r2SCAN gives rhombohedral Co1 Rh2 Sc4 in R-3m, #166 a volume per atom of 18.3 A^3/atom.

r2SCAN predicts that tetragonal Al1 Ge4 Ni3 Y2 in P-4m2, #115 has a volume per atom of 16.3 A^3/atom.

r2SCAN gives monoclinic Ru2 Sc2 Y3 in C2/m, #12 a volume per atom of 23.9 A^3/atom.

r2SCAN predicts that orthorhombic Ga9 Pt2 Tb3 in Immm, #71 has a volume per atom of 18.3 A^3/atom.

r2SCAN+rVV10 gives triclinic C8H11N7O5 in P-1, #2 a volume per atom of 9.1 A^3/atom.

r2SCAN predicts that tetragonal Au1 H1 Pu1 Sb1 in P4/nmm, #129 has a volume per atom of 18.6 A^3/atom.

r2SCAN gives orthorhombic Pd5 Pt6 V1 in Immm, #71 a volume per atom of 14.9 A^3/atom.

r2SCAN gives Sc4PtCu2Ag in R-3m a volume per atom of 17.9 A^3/atom.

Experimentally, Cd(C2H6OS)2(SCN)2 (P-1) has a volume of 12.65 Å³/atom (293 K, diffraction). r2SCAN+rVV10 predicts that triclinic Cd(C2H6OS)2(SCN)2 in P-1, #2 has a volume per atom of 11.9 A^3/atom.

In the lab, C5H5NO3SZn (P21/c) shows a volume of 11.53 Å³/atom (273 K, diffraction). r2SCAN+rVV10 gives monoclinic C5H5NO3SZn in P21/c, #14 a volume per atom of 10.5 A^3/atom.

r2SCAN+rVV10 gives TlCaTeI in R3m a volume per atom of 37.2 A^3/atom.

Experiment gives Cu1 F4 Na2 (P21/c) a volume of 12.26 Å³/atom (diffraction). r2SCAN predicts that monoclinic Cu1 F4 Na2 in P21/c, #14 has a volume per atom of 12.6 A^3/atom.

r2SCAN+rVV10 predicts that NaAgBiCl6 in C2/c has a volume per atom of 26.4 A^3/atom.

r2SCAN predicts that orthorhombic Al12 Mn1 Ru1 in Amm2, #38 has a volume per atom of 15.3 A^3/atom.

r2SCAN predicts that hexagonal Ga1 Te2 Zr6 in P-62m, #189 has a volume per atom of 21.9 A^3/atom.

r2SCAN predicts that monoclinic B3 Ca4 Er1 O10 in Cm, #8 has a volume per atom of 12.2 A^3/atom.

r2SCAN gives orthorhombic Fe1 Ga1 Zr1 in Imma, #74 a volume per atom of 15.9 A^3/atom.

r2SCAN gives trigonal Ca2 Cu7 In12 in P-3, #147 a volume per atom of 20.6 A^3/atom.

r2SCAN+U+rVV10 gives CsMnCl4 in C2/m a volume per atom of 29.6 A^3/atom.

r2SCAN predicts that rhombohedral Fe6 Pd12 Rh1 in R-3, #148 has a volume per atom of 14.2 A^3/atom.

r2SCAN predicts that orthorhombic Al2 Ba3 Ga2 in Immm, #71 has a volume per atom of 33.8 A^3/atom.

r2SCAN+rVV10 gives cubic Fr2 I6 K1 Yb1 in Fm-3m, #225 a volume per atom of 48.5 A^3/atom.

r2SCAN predicts that tetragonal B2 Rh5 Sc2 Sn1 in P4/mbm, #127 has a volume per atom of 13.8 A^3/atom.

r2SCAN gives monoclinic Ag3 Ba3 Ga1 in C2/m, #12 a volume per atom of 33.0 A^3/atom.

r2SCAN predicts that orthorhombic Mo1 Nb1 W1 in Fmm2, #42 has a volume per atom of 16.4 A^3/atom.

r2SCAN gives orthorhombic Cr2 Ni1 Pd6 in Fmmm, #69 a volume per atom of 14.2 A^3/atom.

r2SCAN gives MgZnGeO4 in Imma a volume per atom of 10.2 A^3/atom.

r2SCAN+rVV10 gives monoclinic Ac1 Ce2 Cs3 S6 in C2/m, #12 a volume per atom of 32.5 A^3/atom.

r2SCAN predicts that trigonal C1 Sc4 in P-3m1, #164 has a volume per atom of 21.0 A^3/atom.

r2SCAN gives tetragonal Mo1 Nb5 Sb2 in P-4m2, #115 a volume per atom of 18.0 A^3/atom.

r2SCAN+U gives rhombohedral Cs2 O12 Pu1 Ta3 in R-3m, #166 a volume per atom of 16.4 A^3/atom.

r2SCAN predicts that tetragonal As2 Ni2 Sc1 in P4/nmm, #129 has a volume per atom of 15.0 A^3/atom.